| compound | symmetry | case | functional | computed band gap E_g [eV] | observed |
|---|---|---|---|---|---|
| KNa2AsO4 | I-42m | - | DFT (PBEsol) | 3.54 | - |
| Ti2WB6 | #166 | - | hybrid DFT (HSE06) | 0.00 | - |
| TiVSi | #129 | +1% strain applied along the [100] axis | HSEsol | 0.00 | - |
| lutetium oxide fluoride | #62 | cell parameters taken from ScOF | DFT (PBEsol) | 5.36 | - |
| ordered LaGaTe1.5Se0.5 | #6 | - | hybrid DFT (HSE06) | 0.93 | - |
| magnesium thioindate | #82 | - | DFT (PBEsol) | 1.91 | - |
| KNaZn3O4 | #8 | - | vdW-DF3-opt1 | 1.17 | - |
| ordered MgSi0.5Ge0.5P0.5Sb1.5 | #1 | - | hybrid DFT (HSE06) | 1.26 | - |
| PbGeSi | #2 | - | WC | 0.00 | - |
| HfAgCu | #107 | - | WC | 0.00 | - |
| Ca2PdAu | #38 | - | HSEsol+SOC | 0.00 | - |
| Hg3Te2Cl2 | I213 | - | WC | 1.98 | band gap 2.63 eV (295 K, absorption edge) |
| ordered GaTe0.5S0.5 | #160 | at 1 gigapascals | PBEsol+D3(BJ) | 0.49 | - |
| NaCaClBr2 | #63 | - | DFT-LDA | 4.19 | - |
| Ga2AlB3N2Sb4 | #8 | cell parameters taken from Ga2AlB3N2As4 | hybrid DFT (HSE06) | 0.00 | - |
| TaAu | #123 | cell parameters taken from TaPt | HISS | 0.00 | - |